CSi11 in #156, substitutional arsenic impurity at the silicon site (site 4 of 11), 2.27% As substitution; DFT-r2SCAN; lattice constant a: 3.727 angstrom; c: 18.53 angstrom; average nearest-neighbor distance at the 4-coordinate dopant site: 2.396 angstrom; per-atom volume change ΔV/V_0: 0.325 %
ilmenite-type calcium stannate(10-11) slab, 4.5-Å-thick slab; HISS+SOC; computed band gap: 4.68 eV; vs experimental value: bulk CaSnO3 (R-3): band gap 4.4 eV (powder, optical absorption)